crystal	symmetry	system	method	result	expt.
orthorhombic Ir<sub>2</sub>TaZr	Cmcm	-	PBE	bulk modulus 213 GPa	-
orthorhombic FeCsO<sub>2</sub>	P2<sub>1</sub>2<sub>1</sub>2<sub>1</sub>	transition: Néel	r²SCAN+U fit to orders, Monte Carlo	Néel temperature by the fit to orders 849 K	-
tetragonal SrLiN	P4<sub>2</sub>/mmc	-	AFQMC on cohesion (against r²SCAN)	correction by AFQMC to the cohesive energy -0.03 eV per atom	-
Fe5Sn3	Cmcm	-	r2SCAN	volume 15.5 Å³/atom	-
orthorhombic SnV<sub>3</sub>	Cmcm	-	r2SCAN	volume 15.7 Å³/atom	SnV3 (Pm-3n): volume = 15.35 Å³/atom (diffraction)
NaAg3Bi2O6	C2/c	-	DD-r²SCANH with spin-orbit coupling	excess of the least direct gap over the band gap by DD-r2SCANH 0.09 eV	-
orthorhombic EuNaAsS<sub>4</sub>	Ama2	-	r2SCAN	energy of formation -1.13 eV/atom	-
cubic Rb<sub>3</sub>Sb	-	-	r2SCAN	energy of formation -0.50 eV/atom	-
TlI	I41/a	-	PBE	calculated band gap 2.39 eV	TlI (Cmcm): band gap = 2.8 eV
hexagonal NiTaB	P-62m	-	PBE	density 12.49 g/cm³; energy above competing phases 67 meV/atom; cohesive energy 6.95 eV/atom; states at Fermi level 0.31 per eV per atom	-
CsSb2S4	P-1	-	the RPA on the volume (on PBEsol's orbitals)	volume by the RPA 28.06 Å³ per atom	-
tetragonal ReOs<sub>2</sub>O<sub>6</sub>	P4<sub>2</sub>/mnm	-	PBEsol	largest atomic moment 0.57 μB; magnetisation 0.00 T; size of the spin polarisation at Fermi level 0.0 %; lead of parallel spins over the best other order -12 meV per magnetic atom	-
trigonal Cd<sub>3</sub>Li<sub>8</sub>K<sub>8</sub>S<sub>11</sub>	P3m1	-	r²SCAN+rVV10	net moment 0.00 μB/atom	-
orthorhombic PbBaRa	Pnma	-	r²SCAN+rVV10	bulk modulus 21 GPa	-
tetragonal MoZr<sub>4</sub>C<sub>5</sub>	I4/m	-	r2SCAN	net moment 0.00 μB/atom	-
orthorhombic Lu<sub>2</sub>YbTe<sub>4</sub>	Cmmm	-	r²SCAN+rVV10	density 7.88 g/cm³; cohesive energy 4.62 eV/atom; states at Fermi level 0.661 per eV per atom	-
orthorhombic Fe<sub>3</sub>MnLa<sub>2</sub>Si<sub>4</sub>	C222	-	r2SCAN	energy of formation -0.51 eV/atom	-
monoclinic Mo<sub>2</sub>W<sub>2</sub>O<sub>11</sub>Cl<sub>2</sub>	C2	-	r²SCAN+rVV10	density 5.08 g/cm³; cohesive energy 5.73 eV/atom	-
tetragonal CI<sub>4</sub>	I-42m	-	r²SCAN+D4	net moment 0.00 μB/atom	-
rhombohedral La<sub>2</sub>BaO<sub>4</sub>	R-3m	-	r2SCAN	density 6.37 g/cm³; energy above competing phases 15 meV/atom; cohesive energy 6.45 eV/atom	-
hexagonal AlSc<sub>2</sub>	P6<sub>3</sub>/mmc	-	r2SCAN	density 3.04 g/cm³; energy above competing phases -22 meV/atom; cohesive energy 4.26 eV/atom; states at Fermi level 0.90 per eV per atom	-
CaTiFe4P4	P4/mmm	-	r²SCAN+rVV10	calculated band gap 0.00 eV	-
cubic Cu<sub>3</sub>La<sub>3</sub>Sb<sub>4</sub>	I-43d	gap: HSE06, wavelength: 589, thickness: 500	an independent-particle absorption spectrum (r²SCAN+rVV10, shifted to HSE06's gap)	calculated height of the onset of absorption above the band gap 0.18 eV; spread of the onset of absorption between polarisations 0.00 eV; absorption coefficient at 589 nm 61.81 per μm; limiting solar efficiency of a film 500 nm thick 14.3 %; refractive index at 589 nm 4.61; birefringence at 589 nm 0.000	-
Ba2AsBr	R-3m	-	PBE	energy of formation -1.64 eV/atom	-
MgZrF6	Fm-3m	-	r²SCAN0	calculated least direct gap 10.57 eV; density 3.05 g/cm³; energy above competing phases -3 meV/atom	-
rhombohedral WTiC<sub>2</sub>	R-3m	-	r2SCAN	bulk modulus 324 GPa	-
monoclinic ordered Na<sub>2.5</sub>Li<sub>1.5</sub>TiS<sub>4</sub>	C2/c	-	r²SCANh	calculated least direct gap 3.40 eV; density 2.18 g/cm³; energy above competing phases -12 meV/atom	-
monoclinic NbCrCa<sub>2</sub>O<sub>6</sub>	P2<sub>1</sub>/c	-	r²SCAN+U	volume 11.5 Å³/atom	-
orthorhombic Rh<sub>3</sub>Li<sub>2</sub>B<sub>2</sub>	Pbam	-	r2SCAN	density 7.43 g/cm³; cohesive energy 5.08 eV/atom; states at Fermi level 0.16 per eV per atom	-
triclinic SnLi<sub>2</sub>Cs<sub>2</sub>O<sub>4</sub>	P-1	-	evGW0 from r²SCAN	least direct gap by evGW0 5.63 eV	-
monoclinic Cs<sub>2</sub>GeS<sub>4</sub>	C2/m	-	HSE06	calculated least direct gap 3.46 eV	-
tetragonal CoTl<sub>2</sub>F<sub>5</sub>	P4/mmm	-	r²SCAN+U	energy of formation -2.08 eV/atom	-